Simulation summary

tetragonal CoPt3Ge2Si2 in P4mm | PBEsol | cell volume per atom: 14.2 Å³/atom
hexagonal Mn2PAs in P-6m2 | SevenNet-l3i5 (machine-learned potential) | cell volume per atom: 14.6 Å³/atom
tetragonal MgCl2 in I-42d | PBE | cell volume per atom: 33.1 Å³/atom [measured: MgCl2 (P-3m1): volume 22.68 Å³/atom (diffraction)]
trigonal VWS2Se2 in P3m1 | rev-vdW-DF2 | cell volume per atom: 18.9 Å³/atom
CdMnSe2 in R-3m, -1.5% uniaxial strain along [0001] | MACE-MPA-0 (machine-learned potential) | cell volume per atom: 22.1 Å³/atom
rock-salt VN in Fm-3m | revPBE (remark: doubtful: the cell's symmetry or starting geometry may have kept it from a lower structure) | cell volume per atom: 8.8 Å³/atom [measured: volume 8.79 Å³/atom (diffraction)]
KPb2O6I in Fm-3m | PBE | cell volume per atom: 15.9 Å³/atom
monoclinic SbFeO2F2 in C2/c, -1% biaxial strain in the (100) plane | SevenNet-0 (machine-learned potential) | cell volume per atom: 13.6 Å³/atom [measured: unstrained SbFeO2F2 (C2/c): volume 13.15 Å³/atom (293 K, diffraction)]
rhombohedral K4CdP2 in R-3m, -1.6% uniaxial strain along [11-20] | SevenNet-l3i5 (machine-learned potential) | cell volume per atom: 36.4 Å³/atom
CdCl2 in P42/mnm | PET-OMat-S (machine-learned potential) | cell volume per atom: 26.6 Å³/atom [measured: CdCl2 (R-3m): volume 24.94 Å³/atom (diffraction)]
hexagonal GeO2 in P63/mmc | PBEsol | cell volume per atom: 20.8 Å³/atom [measured: GeO2 (P42/mnm): volume 9.22 Å³/atom (diffraction)]
trigonal Tl2MoO6 in P-31m | PET-OMat-S (machine-learned potential) | cell volume per atom: 13.2 Å³/atom